First-principles data

We ran HSE06 on NiAuTe2 (R-3m, no. 166) (using the AgNiTe2 cell parameters) and found that its calculated band gap is 0.00 eV.
When PtMo2Ti2 (I4/mmm, no. 139) is calculated with HSEsol, the calculated band gap is 0.00 eV.
When SrCaHf2N4 (P4mm) (+0.8% biaxial strain in the (001) plane) is calculated with HSE06, the calculated band gap is 2.62 eV.
When LiGaSe2 (I-42d) is measured, the band gap is 3.3 eV (powder, diffuse reflectance). When LiGaSe2 (I-42d) is calculated with HSE06, the calculated band gap is 3.16 eV.
We ran HSE12s on Al4NPAs2 (P-42m) and found that its calculated band gap is 0.56 eV.
When ZnCuSr2 (R3m, no. 160) (uniaxially strained by +3.6% along [11-20], zero transverse strain) is calculated with rVV10, the calculated band gap is 0.00 eV.
When SrAuBi (P63/mmc) is calculated with r2SCAN, the calculated band gap is 0.00 eV.
We ran WC on AgLaBaO4 (I4mm, no. 107) and found that its calculated band gap is 0.00 eV.
We ran HSE06 on ZrGe5Ta2C2 (I4/mmm, no. 139) and found that its calculated band gap is 0.00 eV.
When PbSrNa2I6 (R3, no. 146) is calculated with HSE06, the calculated band gap is 4.18 eV.
When LaAgMo2O8 (I-4) (-1.5% biaxial strain in the (001) plane) is calculated with HSE06, the calculated band gap is 3.94 eV.
When SnHgCuNaSe4 (I-4, no. 82) (+1.2% (110) biaxial strain) is calculated with SCAN0, the calculated band gap is 1.42 eV.